Simulation summary

## Ga4SeS3 (Cm), sheet, 3 layers
PBEsol+D3(BJ) results
calculated E_g (direct): 1.707 eV

## (110)-oriented Na2LiGaAs2 surface (No. 64), 9.2 Å thick
PBE0@PBE results
calculated E_g (direct): 2.170 eV

## lead selenide (No. 63), sheet, layer count 4
PBE0@PBE results
calculated E_g (direct): 1.969 eV
experiment: bulk PbSe (rocksalt, Fm-3m): smallest direct gap 0.29 eV (300 K)

## vacancy-ordered double perovskite potassium hexabromoplatinate(IV) (No. 225), (111) surface plane, 6.1 Å thick
HSE06@PBE results
calculated E_g (direct): 2.656 eV

## (11-20)-oriented PbSnSeTe surface (No. 160), 4.4 Å thick
DFT-PBE results
calculated E_g (direct): 1.188 eV

## (110)-oriented ordered Cd0.5Zn0.5Te surface (No. 122), 8.9 Å thick
HSE06@PBE results
calculated E_g (direct): 2.378 eV

## (10-10)-oriented InAlS3 surface (No. 194), 6.8 Å thick
DFT-PBEsol results
calculated E_g (direct): 0.963 eV

## (100)-oriented AgCuIn2S4 surface (No. 82), 11.2 Å thick
hybrid DFT (HSE06) results
calculated E_g (direct): 1.900 eV

## Si2Ge2H, sheet, outermost H replaced by Br
HSE06@PBE results
calculated E_g (direct): 1.134 eV

## alpha-GeSe (Pnma), sheet, 2 layers
HSE06@PBE results
calculated E_g (direct): 1.558 eV
experiment: GeSe (Pnma): smallest direct gap 1.52 eV (nanostructure, 4 layers, diffuse reflectance)

## chalcopyrite In0.5Ga0.5P (No. 122)
HSE06@PBE results
calculated E_g (direct): 1.959 eV
experiment: In0.5Ga0.5P (alloy, F-43m): band gap 1.9 eV (298 K, direct, disordered, lattice-matched to GaAs, spectroscopic ellipsometry)

## Hf2TiS6 (No. 12), sheet, thickness 1 layer
WC results
calculated E_g (direct): 0.525 eV

## ordered Mg0.5Cd0.5I2 (No. 12)
PBE0@PBE results
calculated E_g (direct): 4.133 eV

## (110)-oriented γ-copper(I) chloride surface, 9.4 Å thick
hybrid DFT (HSE06) results
calculated E_g (direct): 2.741 eV
experiment: bulk CuCl (F-43m): band gap 3.4 eV

## marcasite-type ruthenium diarsenide (No. 58)
HSE03 results
calculated E_g (direct): 1.286 eV

## antimony oxysulfide (No. 12)
HSE06@PBE results
calculated E_g (direct): 1.919 eV

## ZnTe (F-43m), (110) surface, 6.4 Å film
HSE06@PBE results
calculated E_g (direct): 2.785 eV
experiment: bulk ZnTe (F-43m): band gap 2.3 eV (300 K)

## Ga2CS (No. 160)
hybrid DFT (HSE06) results
calculated E_g (direct): 2.097 eV

## (110)-oriented B1 rubidium bromide surface, 12.4 Å thick
DFT (r2SCAN) results
calculated E_g (direct): 4.416 eV
experiment: bulk RbBr (Fm-3m): band gap 7.7 eV (single crystal)

## (11-20)-oriented Li2NbBiO6 surface (No. 148), 7.9 Å thick
DFT-PBE results
calculated E_g (direct): 0.955 eV

## (11-20)-oriented wurtzite silver bromide surface, 17.4 Å thick
DFT-PBEsol results
calculated E_g (direct): 1.310 eV
experiment: bulk AgBr (phase not stated): smallest direct gap 4.44 eV (4.2 K, exciton peak plus binding energy, optical absorption)

## (010)-oriented Ag2GeS3 surface (No. 36), 10.4 Å thick
hybrid DFT (HSE06) results
calculated E_g (direct): 2.072 eV
experiment: bulk Ag2GeS3 (Cmc21): smallest direct gap 2.13 eV (powder, UV-vis diffuse reflectance)

## monoclinic InGaO3
TPSS results
calculated E_g (direct): 1.872 eV
experiment: band gap 3.3 eV (β-Ga2O3 type, approximate)

## Sc2GaN3 (P-3m1), (10-10) surface, 5.4 Å film
rev-vdW-DF2 results
calculated E_g (direct): 2.051 eV

## TeCrO6 (No. 6), sheet, layer count 2
hybrid DFT (HSE06) results
remark: doubtful
calculated E_g (direct): 1.899 eV

## (001)-oriented CaC2-type barium peroxide surface, 13.5 Å thick
HSE06@PBE results
calculated E_g (direct): 4.051 eV

## (311)-oriented antifluorite lithium telluride surface (No. 225), 11.8 Å thick
HSE06@PBE results
calculated E_g (direct): 3.047 eV

## Ga3P2As (I-4m2), (100) surface, 7.7 Å film
DFT (LDA) results
calculated E_g (direct): 1.411 eV

## gallium nitride
r²SCAN+rVV10 results
calculated E_g (direct): 2.056 eV
experiment: band gap 3.3 eV (0 K, direct)

## (110)-oriented SnPbS2 surface (No. 123), 11.8 Å thick
vdW-DF-cx results
calculated E_g (direct): 1.032 eV

## (100)-oriented ordered Ge0.75Si0.25 surface (No. 12), 6.5 Å layer with hydrogen surface passivation
HSE06@PBE results
calculated E_g (direct): 1.758 eV

## (11-20)-oriented ordered Cd0.5Zn0.5S surface (No. 156), 5.9 Å thick
rev-vdW-DF2 results
calculated E_g (direct): 2.101 eV